Computed values

compound; space group; system; theory; remark; result; experiment
KLu2FeSe6; R-3; -; r²SCAN+rVV10; -; net magnetic moment 0.33 μB per atom; -
ordered HgSe0.8Te0.2; R3m, No. 160; -; r²SCAN+SOC; -; volume 30.4 Å³ per atom; -
LuLi2GaS4; I-4, No. 82; -; DD-RSH-CAM; -; calculated band gap 5.16 eV; -
B2CS; I-42d; -; PBEsol; doubtful; "mean electronic relative permittivity 7.909; long-wavelength refractive index (mean over directions) 2.812"; -
SrCaPt2Ga; Imm2, No. 44; -1.5% biaxial strain in the (010) plane, other dimensions held; LDA; -; density of states within about 0.2 eV of the Fermi level 0.397 states/eV per atom; -
Zr4PtCu; I422; -; EAM (force field); -; "shear modulus (Hill average) 20.92 GPa; Young's modulus (Hill average) 59.31 GPa; elastic constant C11 132.4 GPa; elastic constant C12 126.3 GPa; elastic constant C13 100.0 GPa; elastic constant C33 158.6 GPa"; -
ordered CaAuAs0.5P0.5; P3m1, No. 156; -; PET-MAD-S 1.6 (machine-learned potential); doubtful; lowest optical phonon at the zone centre (negative if imaginary) 37.17 cm⁻¹; -
Pb2BiNbO6; C2/m, No. 12; -; MACE-MPA-0 (machine-learned potential); -; volume 15.6 Å³ per atom; -
NiAs-type PtSn; P63/mmc, No. 194; -; HSE06; without LO-TO splitting; highest zone-center phonon frequency 194 cm⁻¹; -
rhombohedral WS2; -; +1.5% shear strain between [1-100] and [11-20]; LDA; -; calculated band gap 1.01 eV; unstrained WS2 (3R, R3m): optical gap 2.07 eV
CsZnBiBr6; P312, No. 149; -; r²SCAN; -; static dielectric constant 10.8; -
2H delafossite CuAlO2; -; at 12 GPa; PBEsol; without LO-TO splitting; highest zone-center phonon frequency 888 cm⁻¹; CuAlO2 (rhombohedral delafossite, R-3m) at ambient pressure: highest zone-centre phonon 767.2 cm⁻¹ (Raman spectroscopy)